Calculated properties

Sn2S3Se in P3m1, +3% biaxial strain in the (0001) plane by rev-vdW-DF2 => volume 25 Å³ per atom
Pb3SnSeTe2S in Pmm2, +1.6% biaxial strain in the (001) plane by PET-OMAD-S (machine-learned potential) => volume 30 Å³ per atom
Mn3S2Te in P63mc by SevenNet-l3i5 (machine-learned potential) => volume 25 Å³ per atom
PbAg2GeO4 in I222, at 12 GPa by HSE06 hybrid DFT => volume 13 Å³ per atom
Cr6 V7 in R-3m, No. 166 by MACE-MPA-0 (machine-learned potential) => volume 13 Å³ per atom
orthorhombic Bi2Se3 in Pnma, -1.5% uniaxial strain along [010] by GFN1-xTB (tight binding) (remark: doubtful: it relaxed to a cell whose proportions differ from the given one's by over 8%) => volume 25 Å³ per atom; vs measured: unstrained Bi2Se3 (Pnma): volume = 28.11 Å³/atom (diffraction)
Mg5 Sc3 in I4/mmm, No. 139 by MACE-MPA-0 (machine-learned potential) => volume 23 Å³ per atom
Co1 Nb1 Ru1 in P6₃/mmc, No. 194 by BEEF-vdW => volume 14 Å³ per atom
Au1 Br1 Cu1 I1 in P3m1, No. 156 by DFT (PBEsol) => volume 27 Å³ per atom
Co4 Cu5 in I4/mmm, No. 139 by DFT (PBEsol) => volume 11 Å³ per atom
alpha-cristobalite SiO2 in P41212 by HSE06 hybrid DFT => volume 15 Å³ per atom; vs measured: volume = 14.27 Å³/atom (diffraction)
Ag1 Ti2 in I4/mmm, No. 139 by MACE-MPA-0 (machine-learned potential) => volume 17 Å³ per atom
Ca3 O1 Si1 in Imma, No. 74, -2% axial strain in the [100] direction by MS-B86bl => volume 21 Å³ per atom; vs measured: unstrained Ca3 O1 Si1 (Pnma): volume = 20.98 Å³/atom (diffraction)
KPb3 in R-3m by DFT (PBEsol) => volume 32 Å³ per atom
RuSnPb in Ima2 by DFT (PBEsol) => volume 20 Å³ per atom
Cs2 O7 U2 in C2/m, No. 12 by DFT (PBEsol) => volume 20 Å³ per atom